DFT results

Hf2ZrSnS8 [P1], at 1.5 GPa by rev-vdW-DF2 -> mean atomic volume 22 Å³ per atom
orthorhombic perovskite calcium zirconium trioxide by r2SCAN -> mean atomic volume 13 Å³ per atom; vs measured: volume = 12.87 Å³/atom (diffraction)